Crystal & Space group & System & Functional & Volume per atom [A^3/atom] & experimental value \\
\hline
rhombohedral CsGeCl$_{3}$ & - & - & HSE06 & 33.7 & - \\
Mg6GeO8 & Fm-3m & -1.5% biaxial strain in the (001) plane & PBEsol & 9.7 & - \\
Sc$_{3}$SiC & #221 & - & PBEsol & 16.8 & - \\
AgCuIn2S2Te2 & C2 & - & optPBE-vdW & 28.4 & - \\
TiAu$_{2}$Al & #225 & - & r2SCAN & 16.5 & - \\
ThK$_{2}$Br$_{6}$ & P$\bar{3}$1m, no. 162 & +1% uniaxial strain along [11-20] & PET-OMat-S+D3(BJ) (machine-learned potential) & 39.5 & - \\
ScRuRh$_{2}$B & #123 & - & PBEsol & 13.5 & - \\
BeHg3TeS3 & R3m & -2.4% uniaxial strain along [1-100] & PBEsol & 23.9 & - \\
WZnAl$_{2}$ & #119 & - & PET-OMat-S (machine-learned potential) & 14.9 & - \\
Ar & #194 & external pressure of 3 GPa & SCAN+rVV10 & 26.1 & - \\
Nb2Cu & I4/mcm & - & HSE12 & 15.9 & - \\
Ni2In3 & P-3m1 & +2% biaxial strain in the (11-20) plane & PET-OMAD-S (machine-learned potential) & 17.7 & unstrained Ni2In3 (P-3m1): volume 17.65 Å³/atom (diffraction) \\